First-principles data

Mg3MnN3 (space group Cmcm) was studied in r²SCAN, where its T_N equals 53 K.
intermetallic V3Fe (space group Pm-3n, cubic) was studied in r²SCAN (remark: With all its spins parallel, the crystal lies 24 meV per spin above this order in r2SCAN, which is far more than in the model. So its spins don't follow the model, and none of these values can be relied on), where its T_N equals 114 K and its T_CW equals 145 K.
intermetallic La3ScIn2 (space group Cmmm, orthorhombic) was studied in r²SCAN, where its T_N equals 35 K, its T_MF equals 42 K, its T_CW equals 2.0 K and its magnon band width equals 34 meV.
Within r²SCAN, intermetallic ScMnGa (space group Imma, orthorhombic) (remark: With all its spins parallel, the crystal lies 35 meV per spin above this order in r2SCAN, which is far less than in the model. So its spins don't follow the model, and none of these values can be relied on) is found to have a T_N of 399 K, a T_MF of 714 K, a T_CW of -789 K and a highest magnon speed of 53 km/s.
Within r²SCAN, intermetallic ZrNbCr (space group Imma, orthorhombic) (remark: With all its spins parallel, the crystal lies 131 meV per spin above this order in r2SCAN, which is far less than in the model. So its spins don't follow the model, and none of these values can be relied on) is found to have a T_N of 575 K, a T_MF of 1120 K, a T_CW of -1030 K, a magnon band width of 442 meV, a highest magnon speed of 140 km/s and a spin-wave velocity along the slowest direction of 85 km/s.
Within r²SCAN, barium manganese bismuth fluoride (BaMnBiF) (space group P4/nmm, tetragonal) is found to have a T_N of 179 K, a T_MF of 704 K, a magnon band width of 79 meV and a highest magnon speed of 23 km/s.
Within r²SCAN, aluminum vanadium oxide (AlVO3) (space group P-1, triclinic) is found to have a T_N of 84 K, a T_MF of 185 K, a T_CW of -98 K, a magnon band width of 66 meV, a highest magnon speed of 17 km/s and a spin-wave velocity along the slowest direction of 2.3 km/s.
Within r2SCAN+U, Eu2SnS4 (space group Pbam) is found to have a T_N of 17 K, a T_MF of 24 K, a T_CW of 11 K, a magnon band width of 3.8 meV, a highest magnon speed of 0.45 km/s and a spin-wave velocity along the slowest direction of 0.35 km/s.
bismuth nickel rhodium oxide (BiNiRhO6) (space group P42nm, tetragonal) was studied in r²SCAN, where its T_N equals 95 K, its T_MF equals 170 K, its T_CW equals 128 K, its magnon band width equals 107 meV and its highest magnon speed equals 5.1 km/s.
Within r²SCAN, intermetallic Sc2TiAl3 (space group Imma, orthorhombic) is found to have a T_N of 209 K.
Cu2Fe2Ge4O13 (space group P21/m, monoclinic) was studied in r²SCAN, where its T_N equals 67 K, its T_MF equals 158 K, its T_CW equals -183 K, its magnon band width equals 43 meV, its highest magnon speed equals 8.0 km/s and its spin-wave velocity along the slowest direction equals 3.8 km/s. When Cu2Fe2Ge4O13 (P21/m) is measured, the Néel temperature is 39 K (from susceptibility and heat capacity, on a single crystal).
Within r²SCAN, intermetallic TaVPd4 (space group Pmmm, orthorhombic) is found to have a T_N of 445 K, a highest magnon speed of 100 km/s and a spin-wave velocity along the slowest direction of 58 km/s.
Within r²SCAN, intermetallic NiRh2Ir (space group I4/mmm, tetragonal) (remark: With all its spins parallel, the crystal lies 6.2 meV per spin above this order in r2SCAN, which is far less than in the model. So its spins don't follow the model, and none of these values can be relied on) is found to have a T_N of 91 K, a T_MF of 144 K, a T_CW of 14 K, a magnon band width of 90 meV and a highest magnon speed of 31 km/s.
CaMn2O4 (space group P-1) was studied in r²SCAN, where its T_N equals 103 K, its T_MF equals 284 K, its T_CW equals -339 K, its magnon band width equals 38 meV, its highest magnon speed equals 14 km/s and its spin-wave velocity along the slowest direction equals 2.0 km/s. In the lab, CaMn2O4 (orthorhombic, Pbcm) shows a Néel temperature of 225 K.
Within r²SCAN, GdCBr (space group C2/m) is found to have a T_N of 62 K, a T_MF of 93 K and a T_CW of -25 K. Measurements on it find a Néel temperature of 35 K (approximate) and a Curie-Weiss temperature of -37 K (magnetic susceptibility).
Within r²SCAN, intermetallic Zr3Mn2Pt (space group P4/mmm, tetragonal) is found to have a T_N of 929 K, a T_MF of 1390 K, a T_CW of 1370 K and a magnon band width of 472 meV.